Simulation summary

Ta₂ThO₇ (C2/m); Boltzmann equation in r2SCAN; average κL (r2SCAN, 300 K) 2.92 W/(m·K)
LaPa3O9 (P3m1), temperature: 300; Boltzmann equation in r2SCAN; average κL (r2SCAN, 300 K) 4.8 W/(m·K)
IrSiS (P2₁/c), temperature: 300; Boltzmann equation in r2SCAN; average κL (r2SCAN, 300 K) 29.6 W/(m·K)
Th₂CN₄ (P-3m1), temperature: 300; Boltzmann equation in r2SCAN; average κL (r2SCAN, 300 K) 9.1 W/(m·K)
beta-OsP₄, temperature: 300; Boltzmann equation in r2SCAN; average κL (r2SCAN, 300 K) 26.3 W/(m·K); lowest directional κL at 300 K (r2SCAN, phonon BTE) 25.11 W/(m·K); κph anisotropy ratio (max/min, 300 K, r2SCAN-BTE) 1.10; mean ratio of phonon line width to phonon frequency at 300 K (DFT-BTE, r2SCAN) 0.4 %; relative coherence contribution to the lattice thermal conductivity at 300 K (BTE, r2SCAN) 0.0 %
RbSbO₂ (C2/c), temperature: 300; Boltzmann equation in r2SCAN; average κL (r2SCAN, 300 K) 1.78 W/(m·K); lowest directional κL at 300 K (r2SCAN, phonon BTE) 0.73 W/(m·K); κph anisotropy ratio (max/min, 300 K, r2SCAN-BTE) 4.45; mean ratio of phonon line width to phonon frequency at 300 K (DFT-BTE, r2SCAN) 4.1 %; relative coherence contribution to the lattice thermal conductivity at 300 K (BTE, r2SCAN) 8 %
CeBa₂Rb₂O₅ (C2), temperature: 300; Boltzmann equation in r2SCAN; average κL (r2SCAN, 300 K) 1.73 W/(m·K)
ZnYON (P3m1), temperature: 300; Boltzmann equation in r2SCAN; average κL (r2SCAN, 300 K) 8.7 W/(m·K); lowest directional κL at 300 K (r2SCAN, phonon BTE) 8.35 W/(m·K); κph anisotropy ratio (max/min, 300 K, r2SCAN-BTE) 1.06; mean ratio of phonon line width to phonon frequency at 300 K (DFT-BTE, r2SCAN) 2.4 %; relative coherence contribution to the lattice thermal conductivity at 300 K (BTE, r2SCAN) 2 %
sulvanite VCu₃S₄, temperature: 300; Boltzmann equation in r2SCAN; average κL (r2SCAN, 300 K) 8.8 W/(m·K); lowest directional κL at 300 K (r2SCAN, phonon BTE) 8.78 W/(m·K); κph anisotropy ratio (max/min, 300 K, r2SCAN-BTE) 1.00; mean ratio of phonon line width to phonon frequency at 300 K (DFT-BTE, r2SCAN) 1.7 %; relative coherence contribution to the lattice thermal conductivity at 300 K (BTE, r2SCAN) 1 %
TiLi₄SiO₆ (Cm), temperature: 300; Boltzmann equation in r2SCAN; average κL (r2SCAN, 300 K) 9.2 W/(m·K); lowest directional κL at 300 K (r2SCAN, phonon BTE) 8.21 W/(m·K); κph anisotropy ratio (max/min, 300 K, r2SCAN-BTE) 1.35; mean ratio of phonon line width to phonon frequency at 300 K (DFT-BTE, r2SCAN) 1.6 %; relative coherence contribution to the lattice thermal conductivity at 300 K (BTE, r2SCAN) 4 %
PaRhBa₂O₆ (Fm-3m), temperature: 300; Boltzmann equation in r2SCAN; average κL (r2SCAN, 300 K) 6.69 W/(m·K)
LiGaGe-type ZnLiSb; Boltzmann equation in r2SCAN; average κL (r2SCAN, 300 K) 2.1 W/(m·K)
Be3WN4 (P-43m), temperature: 300; Boltzmann equation in r2SCAN; average κL (r2SCAN, 300 K) 54.9 W/(m·K); lowest directional κL at 300 K (r2SCAN, phonon BTE) 54.88 W/(m·K); κph anisotropy ratio (max/min, 300 K, r2SCAN-BTE) 1.00; mean ratio of phonon line width to phonon frequency at 300 K (DFT-BTE, r2SCAN) 0.4 %; relative coherence contribution to the lattice thermal conductivity at 300 K (BTE, r2SCAN) 1 %
NbTaRb₂O₆ (Ima2), temperature: 300; Boltzmann equation in r2SCAN; average κL (r2SCAN, 300 K) 1.98 W/(m·K); lowest directional κL at 300 K (r2SCAN, phonon BTE) 1.84 W/(m·K); κph anisotropy ratio (max/min, 300 K, r2SCAN-BTE) 1.14; mean ratio of phonon line width to phonon frequency at 300 K (DFT-BTE, r2SCAN) 6.3 %; relative coherence contribution to the lattice thermal conductivity at 300 K (BTE, r2SCAN) 32 %
K3NaMgCl6 (R-3c), temperature: 300; Boltzmann equation in r2SCAN; average κL (r2SCAN, 300 K) 0.76 W/(m·K); lowest directional κL at 300 K (r2SCAN, phonon BTE) 0.70 W/(m·K); κph anisotropy ratio (max/min, 300 K, r2SCAN-BTE) 1.26; mean ratio of phonon line width to phonon frequency at 300 K (DFT-BTE, r2SCAN) 5.9 %; relative coherence contribution to the lattice thermal conductivity at 300 K (BTE, r2SCAN) 33 %
pyrite-type CoPS, temperature: 300; Boltzmann equation in r2SCAN; average κL (r2SCAN, 300 K) 51.4 W/(m·K)
TaBiO₄ (Pnna), temperature: 300; Boltzmann equation in r2SCAN; average κL (r2SCAN, 300 K) 3.43 W/(m·K); lowest directional κL at 300 K (r2SCAN, phonon BTE) 3.05 W/(m·K); κph anisotropy ratio (max/min, 300 K, r2SCAN-BTE) 1.36; mode-averaged phonon linewidth normalized by frequency at 300 K with the r2SCAN meta-GGA 2.8 %; relative coherence contribution to the lattice thermal conductivity at 300 K (BTE, r2SCAN) 17 %
InZn₂NaTe₄ (Pmn2₁), temperature: 300; Boltzmann equation in r2SCAN; average κL (r2SCAN, 300 K) 1.72 W/(m·K); lowest directional κL at 300 K (r2SCAN, phonon BTE) 1.52 W/(m·K); κph anisotropy ratio (max/min, 300 K, r2SCAN-BTE) 1.22; mean ratio of phonon line width to phonon frequency at 300 K (DFT-BTE, r2SCAN) 1.9 %; relative coherence contribution to the lattice thermal conductivity at 300 K (BTE, r2SCAN) 6 %
PbZrAs₂O₈ (I-4), temperature: 300; Boltzmann equation in r2SCAN; average κL (r2SCAN, 300 K) 2.23 W/(m·K)
ZnF2 (Pbcn); Boltzmann equation in r2SCAN; average κL (r2SCAN, 300 K) 5.12 W/(m·K)
AlScCO (P3m1), temperature: 300; Boltzmann equation in r2SCAN; average κL (r2SCAN, 300 K) 29.3 W/(m·K); lowest directional κL at 300 K (r2SCAN, phonon BTE) 27.95 W/(m·K); κph anisotropy ratio (max/min, 300 K, r2SCAN-BTE) 1.07; mean ratio of phonon line width to phonon frequency at 300 K (DFT-BTE, r2SCAN) 0.9 %; relative coherence contribution to the lattice thermal conductivity at 300 K (BTE, r2SCAN) 0.0 %
layered RhLiO₂, temperature: 300; Boltzmann equation in r2SCAN; average κL (r2SCAN, 300 K) 6.8 W/(m·K); lowest directional κL at 300 K (r2SCAN, phonon BTE) 2.92 W/(m·K); κph anisotropy ratio (max/min, 300 K, r2SCAN-BTE) 3.02; mean ratio of phonon line width to phonon frequency at 300 K (DFT-BTE, r2SCAN) 5.6 %; relative coherence contribution to the lattice thermal conductivity at 300 K (BTE, r2SCAN) 5 %
Th₂CO₂ (P-3m1), temperature: 300; Boltzmann equation in r2SCAN; average κL (r2SCAN, 300 K) 6.66 W/(m·K); lowest directional κL at 300 K (r2SCAN, phonon BTE) 6.59 W/(m·K); κph anisotropy ratio (max/min, 300 K, r2SCAN-BTE) 1.02; mode-averaged phonon linewidth normalized by frequency at 300 K with the r2SCAN meta-GGA 2.5 %; relative coherence contribution to the lattice thermal conductivity at 300 K (BTE, r2SCAN) 4 %
delafossite CuYO₂ (R-3m); Boltzmann equation in r2SCAN; average κL (r2SCAN, 300 K) 20.3 W/(m·K)
rhombohedral perovskite AlLaO₃, temperature: 300; Boltzmann equation in r2SCAN; average κL (r2SCAN, 300 K) 10.0 W/(m·K) [experiment: thermal conductivity 9 W/(m K) (295 K)]
ScErO₃ (P6₃cm), temperature: 300; Boltzmann equation in r2SCAN; average κL (r2SCAN, 300 K) 10.4 W/(m·K); lowest directional κL at 300 K (r2SCAN, phonon BTE) 9.45 W/(m·K); κph anisotropy ratio (max/min, 300 K, r2SCAN-BTE) 1.15; mode-averaged phonon linewidth normalized by frequency at 300 K with the r2SCAN meta-GGA 1.8 %; relative coherence contribution to the lattice thermal conductivity at 300 K (BTE, r2SCAN) 7 %